DFT results

crystal, symmetry, case, theory, remark, result, expt.
MgRe4O8, R-3m, -, PBE, doubtful: it includes the strain energy of another functional's geometry, E_f -1.30 eV atom⁻¹, -
copper aluminum diselenide, Amm2, "+2% (001) biaxial strain, out-of-plane dimension fixed", LDA, -, calculated bandgap 0.00 eV, unstrained CuAlSe2 (I-42d): band gap 2.67 eV (295 K)